Simulation summary

According to DFT-PBEsol, CsRbLi$_2$Cd$_2$Te$_4$ [C222] has a v$_t$ (polycrystal) of 1.522 km/s and a Debye temperature derived from elastic moduli of 158.8 K.

At the DFT-PBEsol level, In$_2$Al$_3$P$_4$Sb [Imm2] shows a v$_t$ (polycrystal) of 3.057 km/s and a Debye temperature derived from elastic moduli of 351.9 K.

At the DFT-r2SCAN level, MnNi$_5$ [P-62m] shows a v$_t$ (polycrystal) of 3.005 km/s and a Debye temperature derived from elastic moduli of 450.6 K.

At the DFT-PBEsol level, CrRh6Ag [P4/mmm] shows a v$_t$ (polycrystal) of 3.359 km/s and a Debye temperature derived from elastic moduli of 466.9 K.

According to SevenNet-l3i5 (machine-learned potential), CuAlF6 [P3] has a v$_t$ (polycrystal) of 3.376 km/s and a Debye temperature derived from elastic moduli of 484.1 K.

According to DFT-PBEsol, ScMnC$_2$ [P4/nmm] has a v$_t$ (polycrystal) of 4.195 km/s and a Debye temperature derived from elastic moduli of 647.0 K.

Experiment gives AgInTe2 (I-42d) a transverse speed of sound of 1.504 km/s (polycrystal, 295 K, ultrasonic pulse-echo). Experiment gives AgInTe2 (chalcopyrite, I-42d) a Debye temperature of 156 K (calorimetric, 0 K value, low-temperature specific heat). According to SevenNet-l3i5 (machine-learned potential), AgInTe$_2$ [P2$_1$] has a v$_t$ (polycrystal) of 1.356 km/s and a Debye temperature derived from elastic moduli of 138.8 K.

At the DFT-r2SCAN level, La$_2$Co$_3$RuGe$_4$ [P-4m2] shows a v$_t$ (polycrystal) of 2.855 km/s and a Debye temperature derived from elastic moduli of 363.1 K.

At the PET-OMAD-S (machine-learned potential) level, BaMgAg$_2$Al [C2] shows a v$_t$ (polycrystal) of 1.512 km/s and a Debye temperature derived from elastic moduli of 175.4 K.

According to DFT-PBEsol, Zn$_3$FeS$_4$ [I-42m] has a v$_t$ (polycrystal) of 2.725 km/s and a Debye temperature derived from elastic moduli of 340.8 K.

At the PET-OMat-S (machine-learned potential) level, FeNaP2Ru [No. 22] (F222 order) shows a v$_t$ (polycrystal) of 3.418 km/s and a Debye temperature derived from elastic moduli of 458.3 K.

According to rVV10, Co$_3$CuAl$_4$ [P3m1] has a v$_t$ (polycrystal) of 2.696 km/s and a Debye temperature derived from elastic moduli of 381.7 K.